crystal	symmetry	theory	largest atom-resolved magnetic moment [Bohr magnetons]	μ_0M_s [T]	magnitude of the spin polarization at the Fermi level [%]	energy by which FM order is favored over the best competing order [meV per magnetic atom]	experimental value
ThCr2Si2	I4/mmm	r2SCAN meta-GGA	3.01	0.00	0.00	-333	ordered moment = 1.2 μB (for Cr, give or take 0.15, at 1.5 K, by neutron diffraction, on a powder)
Ni3Mn2Si3	P21/m, #11	r2SCAN meta-GGA	3.18	0.74	11	27	-